Simulation summary

| crystal | space group | system | theory | remark | result | experiment |
|---|---|---|---|---|---|---|
| orthorhombic SnSi₁₁ | C222 | +1.6% biaxial strain in the (001) plane | r2SCAN | - | N(E) within ~0.4 eV of E_F 0.342 states/eV per atom; average of the two in-plane principal stresses (tension taken as positive) 3.067 GPa | - |
| 1:2 ordered perovskite barium magnesium niobium oxide | - | -3.6% uniaxial strain along [0001], other dimensions held | PBE0@PBE | - | theoretical minimum direct energy gap 5.450 eV | - |
| tetragonal Ga₂PAs | P-4m2 | on the lattice of Al2PAs | LDA | - | theoretical minimum direct energy gap 0.955 eV | GaP0.5As0.5 (alloy, F-43m): smallest direct gap = 2.04 eV (polycrystal, 1e+17 carriers per cm³, 300 K, electroreflectance) |
| monoclinic Ga₂AlSbAs₂ | Cm | -1% biaxial strain in the (001) plane | SCAN | - | orientationally averaged effective hole mass (harmonic average) 0.125 m_e | - |
| monoclinic LaYNb₂O₈ | C2 | +1.5% biaxial strain in the (010) plane | PBEsol | - | a 7.220 Å; b-axis length 11.03 Å; c 5.184 Å; density 5.741 g/cm3; mean nearest-neighbor separation 1.972 Å; minimum first-shell coordination distance d_min of O 1.851 Å | - |
| monoclinic SnSiO₄ | P2₁/c | - | rigid-ion Morse (force field) | - | V/N 10.1 Å^3/atom | - |
| Pd2InSb | Pmma | - | CHGNet 0.3.0 (machine-learned potential) | - | V/N 20.7 Å^3/atom | - |
| trigonal ScInYN₃ | P-3m1 | - | PBE | - | a 3.347 Å; c 16.19 Å; density 6.146 g/cm3; mean nearest-neighbor separation 2.346 Å; minimum first-shell coordination distance d_min of In 2.362 Å; largest In–ligand distance in the first coordination shell 2.363 Å | - |
| ReSTe | R3m | - | PBE+D3(BJ) | - | a 3.229 Å; c 19.62 Å; density 9.728 g/cm3; mean nearest-neighbor separation 2.497 Å; minimum first-shell coordination distance d_min of S 2.353 Å; largest S–ligand distance in the first coordination shell 2.353 Å | - |
| lonsdaleite germanium | - | - | PET-OMAD-S (machine-learned potential) | without LO-TO splitting | highest optical phonon frequency at Γ 285 1/cm | highest zone-centre phonon = 299 cm⁻¹ (4-layer polytype, powder, Raman) |
| NaCl-type yttrium monoantimonide | - | on the lattice of YBi | PBE | - | mean nearest-neighbor separation 3.164 Å; average Sb-site bond length (6 nearest neighbors) 3.164 Å | - |
| rhombohedral BiSb₃S₆ | R3m | - | PET-OMAD-S+D3(BJ) (machine-learned potential) | - | C44 33.22 GPa | - |
| orthorhombic PdNiGeSi | Pmn2₁ | -2% biaxial strain in the (001) plane | PBEsol | - | largest Ni–ligand distance in the first coordination shell 2.865 Å; lattice strain perpendicular to the (001) planes 2.259 % | - |
| rhombohedral Zr₂Ti₃N₅ | R-3m | at 6 GPa | r2SCAN | - | N(E) within ~0.2 eV of E_F 0.372 states/eV per atom | - |
| cubic Au₃Ge | Fm-3m | at 15 GPa | MACE-MPA-0 (machine-learned potential) | - | C11 196.9 GPa; C12 204.9 GPa; C44 31.21 GPa | - |
| LaYAl2O6 | P4/mmm | - | PBE | - | effective mass of electrons 0.52 m_e | - |